Computed values

Formula, Space group, Case, observed, Theory, Remark, Result
β-LiAl, Fd-3m, +1.5% biaxial strain in the (001) plane, -, r²SCAN, -, mean atomic volume 16.3 A^3/atom
CdZnSi2O6, No. 146, +4.5% biaxial strain in the (0001) plane, -, r²SCAN, doubtful, harmonic mean of the directional hole effective masses 2.054 m₀
InGa2Al3As6, No. 8, -1% biaxial strain in the (001) plane, -, HSE06@PBE, -, computed band-gap energy 1.41 eV
CdZnS2, P3m1, +0.5% biaxial strain in the (0001) plane, -, mBJ, -, effective mass of electrons 0.27 m₀
pre-perovskite lead(II) titanate, No. 87, -, "a = 12.385, c = 3.82 Å (293 K, diffraction); PbTiO3 (tetragonal, P4mm): density = 7.95 g/cm³ (single crystal, 293 K)", PBE, -, a-axis lattice constant 12.68 Å; c 3.798 Å; ρ 6.591 g/cm³; avg. NN distance rNN 1.931 Å
ordered Sn0.25Si0.75O2, No. 71, "+3% biaxial strain in the (010) plane, other dimensions held", -, HSE06, -, computed Eg^dir 4.641 eV
RuRhAl2, P4/mmm, "+2% uniaxial strain along [110], other dimensions held", -, PBE, -, lowest Γ-point phonon frequency excluding acoustic modes (imaginary reported as negative) 124.5 cm^-1
LiInHf2O6, Pmm2, -, -, PBEsol, -, ρ 6.831 g/cm³; avg. NN distance rNN 2.002 Å; a-axis lattice constant 3.545 Å; b lattice parameter 7.933 Å; c 4.968 Å; average distance from the Hf site to its 5 nearest neighbors 2.007 Å
NiAs-type MnSe, P63/mmc, +2% biaxial strain in the (0001) plane, -, PBE, -, εzz (z normal to the (0001) plane) -1.408 %
Ca2SbVO6, No. 87, -, -, PET-OMat-S (machine-learned potential), -, mean atomic volume 12.2 A^3/atom
Ge6SSe3Te2, No. 6, -, -, PBEsol, -, heat of formation -0.18 eV/atom
ordered CoP0.5As0.5, No. 26, -1.2% biaxial strain in the (001) plane, -, PET-MAD-S 1.6 (machine-learned potential), -, E_strain 2.856 meV atom⁻¹; average in-plane stress (tensile positive) -3.168 GPa
ordered Sn0.5Si0.5C, No. 156, -, -, HSE06@PBE, -, computed band-gap energy 1.86 eV
D022 VPt3, I4/mmm, -3% uniaxial strain along [110], "unstrained VPt3 (phase not stated): ordered moment = 1 μB (for V, 1.7 K, atomically ordered)", PBEsol, -, density of electronic states g(E) within roughly 0.2 eV on either side of the Fermi level 0.886 states/eV per atom; average Fermi velocity 3.323 10⁵ m/s; spin polarisation of the electronic states near the Fermi level 24.43 %; largest atomic spin magnetic moment 0.531 Bohr magnetons; E_strain 17.23 meV atom⁻¹; longitudinal stress in uniaxial tension (+) or compression (−) -13.31 GPa
ScP2S4Cl, P4/mmm, -, -, PBEsol, -, density of electronic states g(E) within roughly 0.2 eV on either side of the Fermi level 0.279 states/eV per atom
Sr4PtO6, No. 167, -1% uniaxial strain along [1-100], unstrained Sr4PtO6 (R-3c): volume = 14.81 Å³/atom (diffraction), PBEsol, -, mean atomic volume 14.6 A^3/atom
Zr6FeTe2, No. 189, -, -, SevenNet-0 (machine-learned potential), -, mean atomic volume 21.4 A^3/atom
BiNbC2, No. 156, -, -, rev-vdW-DF2, -, density of electronic states g(E) within roughly 0.4 eV on either side of the Fermi level 0.357 states/eV per atom
ordered Cd0.5Zn0.5O, No. 156, -, -, LDA, doubtful: it includes the strain energy of another functional's geometry, heat of formation -1.41 eV/atom
gallium(III) phosphate, No. 82, -, GaPO4 (P3121): band gap = 7.1 eV, GW (G0W0 from PBE), -, computed band-gap energy 7.90 eV
Ba2AgSb, No. 225, +3% biaxial strain in the (001) plane, -, PBEsol, -, mean atomic volume 36.0 A^3/atom
MoFeCdAl9, No. 187, -, -, PET-OMat-S (machine-learned potential), -, incompressibility 58 GPa
ZrTe2, -, sheet, -, LDA, -, avg. NN distance rNN 2.854 Å; vertical distance between the top and bottom atoms 3.600 Å; a-axis lattice constant 3.835 Å; average distance from the Te site to its 3 nearest neighbors 2.854 Å
ordered Ge0.2Si0.8C, No. 160, -, -, HSE06, -, computed Eg^dir 4.263 eV
SnSb2Te4, -, "free-standing 2D crystal, +6% uniaxial strain in its plane, at right angles to a shortest lattice vector", -, PBE0@PBE, -, computed Eg^dir 1.197 eV
GaBP2, P-4m2, on the lattice of InBP2, -, MACE-MPA-0 (machine-learned potential), -, elastic stiffness constant C44 42.44 GPa; VRH Poisson's ratio 0.203; polycrystalline longitudinal elastic wave velocity vl 5.396 km/s; transverse wave speed cT in a polycrystalline solid 3.295 km/s; θD from the mean sound velocity 413.4 K
Zn3SSeTe, No. 156, +3% biaxial strain in the (11-20) plane, -, Stillinger-Weber (force field), -, mean atomic volume 24.6 A^3/atom
ordered Zr0.5Ti0.5O2, No. 115, -, "Zr0.5Ti0.5O2 (alloy, Pbcn): band gap = 3.65 eV (diffuse reflectance at room temperature)", PBE+D2, -, computed band-gap energy 2.39 eV
Zn2Ge2AsP3, No. 5, at 4.5 GPa, -, PBEsol, -, effective mass of electrons 0.36 m₀
AlBNP, No. 156, "+2% biaxial strain in the (0001) plane, other dimensions held", -, PET-OMat-S (machine-learned potential), -, lowest Γ-point phonon frequency excluding acoustic modes (imaginary reported as negative) 172.1 cm^-1
MnFe2Co, No. 47, -, -, PBE, -, a-axis lattice constant 2.815 Å; b lattice parameter 4.014 Å; c 4.028 Å; ρ 8.230 g/cm³; avg. NN distance rNN 2.451 Å; smallest first-neighbour distance of manganese 2.451 Å
Ba3TaTi2O9, No. 123, -, -, SevenNet-l3i5 (machine-learned potential), -, G_Hill 85.10 GPa; Hill Young's modulus EH 211.7 GPa; elastic stiffness constant C11 278.7 GPa; elastic stiffness constant C12 99.33 GPa; elastic stiffness constant C13 83.01 GPa; elastic stiffness constant C33 183.1 GPa